PBEsol run on LaSb5O12 (R-3m, No. 166), biaxially strained by +1.5% in the (0001) plane finished: strain energy = 4.381 meV atom⁻¹, mean biaxial stress (tension positive) = 3.491 GPa
GW (G0W0 from PBEsol) run on ilmenite-type lithium tantalate finished: calculated band-gap energy = 6.41 eV [measured: LiTaO3 (R3c): band gap = 4.8 eV (powder, UV-vis diffuse reflectance)]
PBEsol run on intermetallic Fe3Co3Pd2Ni4 (Cm, No. 8), ε_[100] = +3.6%, uniaxial finished: calculated band-gap energy = 0.00 eV
PBEsol run on LaCuOS (lanthanum copper oxysulfide) (P4/nmm, No. 129), ε_[110] = -1.5%, uniaxial finished: static k value = 20.3